Simulation summary

formula & symmetry & system & functional & remark & result & observed \\
\hline
KB$_2$F$_7$ & Pa$\bar{3}$ & - & DFT-r2SCAN & - & calculated direct gap E$_g$^dir 9.47 eV & - \\
Rb$_2$ReF$_6$ & Fm$\bar{3}$m & - & r2SCAN+rVV10 & - & net magnetization 0.0 μB/atom & - \\
K$_2$MgCoF$_6$ & Fm$\bar{3}$m & - & DFT-r2SCAN & - & mass per unit volume 3.52 g cm⁻³; energy relative to competing phases 4 meV per atom; cohesive energy 4.44 eV atom⁻¹ & - \\
CsHgBrCl2 & P4/mbm & - & r2SCAN+rVV10 & - & volume 32 A^3/atom & - \\
ReB2 & R-3m & - & DFT-r2SCAN & - & mass per unit volume 12.60 g cm⁻³; energy relative to competing phases 80 meV per atom; cohesive energy 7.02 eV atom⁻¹; density of states at the Fermi level 0.19 per eV per atom & ReB2 (hexagonal, P63/mmc): density = 12.68 g/cm³ (theoretical density) \\
LiBiO$_2$ & C2/c & - & DFT-r2SCAN & - & volume 17 A^3/atom & LiBiO2 (Ibam): volume = 14.51 Å³/atom (diffraction) \\
NaMn23O48 & Cmmm & - & r2SCAN+U & - & calculated bandgap energy 0.0 eV & - \\
Cs$_4$FeS$_5$ & P$\bar{1}$ & - & r2SCAN+rVV10 & - & E$_f$ -1.1 eV atom⁻¹ & - \\
Ca3Au4Cd & Im-3m & - & DFT-r2SCAN & - & volume 22 A^3/atom & - \\
CuNiF6 & R32 & - & r2SCAN+U & - & net magnetization 0.1 μB/atom & - \\
Cr2MnSi6 & Fmmm & - & DFT-r2SCAN & - & maximum on-site magnetic moment 1.00 μB; magnetization 0.00 T; abs(P(E$_F$)) 0.0 %; energy of the lowest non-ferromagnetic order relative to the ferromagnetic state -2 meV per magnetic atom & - \\
Fe$_2$VAl & Fm$\bar{3}$m & - & DFT-r2SCAN & - & bulk modulus B 239 GPa & - \\
YTi$_6$Cl$_{16}$ & P$\bar{3}$m1 & double counting: following, kelvin: 600 & PBEsol+DMFT at 600 K, paramagnetic & - & energy gap from paramagnetic DMFT 0.0 eV; mass enhancement m*/m from DFT+DMFT 1.9; γ per formula unit (DMFT) 108.2 mJ/(mol K²); maximum single-axis long-lived local moment of the paramagnetic phase from DMFT 0.6 μB; maximum instantaneous local moment along a single axis (DMFT) 1.57 μB & - \\
K$_2$Hg$_3$O$_4$ & C2/m & - & DFT-r2SCAN & - & volume 21 A^3/atom & - \\
Cs$_2$Cd$_3$Sn$_2$ & R$\bar{3}$m & NSP calculation & DFT-r2SCAN & - & volume 50 A^3/atom & - \\
TlAuTe & P6$_3$/mmc & - & r2SCAN+rVV10 & - & volume 29 A^3/atom & - \\
Be2MnO3 & Pbca & - & r2SCAN+U+rVV10 & the magnetic order is undecided & net magnetization 0.0 μB/atom & - \\
NaB3O5 & Cc & no spin & DFT-PBE & - & volume 11 A^3/atom & NaB3O5 (P21/c): volume = 11.12 Å³/atom (diffraction) \\
MoO$_3$-II & P2$_1$/m & - & DFT-r2SCAN & - & mass per unit volume 4.60 g cm⁻³; energy relative to competing phases 28 meV per atom; cohesive energy 5.58 eV atom⁻¹ & MoO3 (molybdite, orthorhombic, Pnma): density = 4.692 g/cm³ (294 K); MoO3 (orthorhombic, Pnma): cohesive energy = 2136 kJ/mol (atomization energy at 0 K) \\
Eu$_2$HgO$_4$ & C2/m & - & DFT-r2SCAN & - & modulus of rigidity (G) 23 GPa; E 59 GPa & - \\
NaBr$_2$ & R$\bar{3}$m & - & DFT-r2SCAN & - & E$_f$ -1.2 eV atom⁻¹ & - \\
EuIn$_2$O$_4$ & Fd$\bar{3}$m & - & r2SCAN+rVV10 & - & maximum on-site magnetic moment 6.47 μB; magnetization 0.00 T; energy of the lowest non-ferromagnetic order relative to the ferromagnetic state -5.3 meV per magnetic atom & - \\
Rb$_3$YF$_6$ & P2$_1$/c & - & DFT-PBEsol & - & net magnetization 0.0 μB/atom & - \\
TlPdCl3 & Cmcm & - & DFT-HSE06 & - & net magnetization 0.0 μB/atom & - \\